First-principles data

Compound & Space group & System & Functional & Atomic volume [Å^3/atom] & experimental value \\
\hline
zircon LuVO$_{4}$ & - & - & r2SCAN meta-GGA & 12.7 & volume 12.80 Å³/atom (298 K, diffraction) \\
GaAlO$_{3}$ & Cm, monoclinic & (001) plane strained biaxially by -1.5% & PET-OMat-S (machine-learned potential) & 10.1 & - \\
Au$_{3}$Mg & Pm-3m, cubic & - & GGA-PBEsol & 16.9 & Au3Mg (Cmcm): volume 16.92 Å³/atom (diffraction) \\
Fe$_{2}$Co & R32, rhombohedral & (0001) plane strained biaxially by -2.25% & MEAM (force field) & 11.2 & - \\
BaAl$_{4}$ & I4/mmm, tetragonal & (001) plane strained biaxially by +3% & GGA-PBEsol & 23.9 & - \\
ordered Mg$_{0.5}$Zn$_{0.5}$O & P3m1, trigonal & +1% axial strain in the [0001] direction & rigid-ion Morse (force field) & 11.9 & - \\
WSSe & R3m, rhombohedral & (0001) plane strained biaxially by +1.5% & PBE+D3(BJ) & 18.9 & - \\
Cd4SnS3Te2 & I4mm & at 1 GPa & PET-OMat-S (machine-learned potential) & 24.8 & - \\
CsNaTe & P4/nmm, tetragonal & - & r2SCAN meta-GGA & 40.7 & - \\
TiMn2 & P63/mmc & +2.4% biaxial strain in the (0001) plane & GGA-PBE & 13.0 & unstrained TiMn2 (P63/mmc): volume 13.38 Å³/atom (diffraction) \\
ZrMoN$_{2}$ & P-6m2, hexagonal & (0001) plane strained biaxially by -0.5% & PET-OMAD-S (machine-learned potential) & 12.4 & - \\
C & R-3m & - & rev-vdW-DF2 & 9.0 & C (Fd-3m): volume 5.67 Å³/atom (293 K, diffraction) \\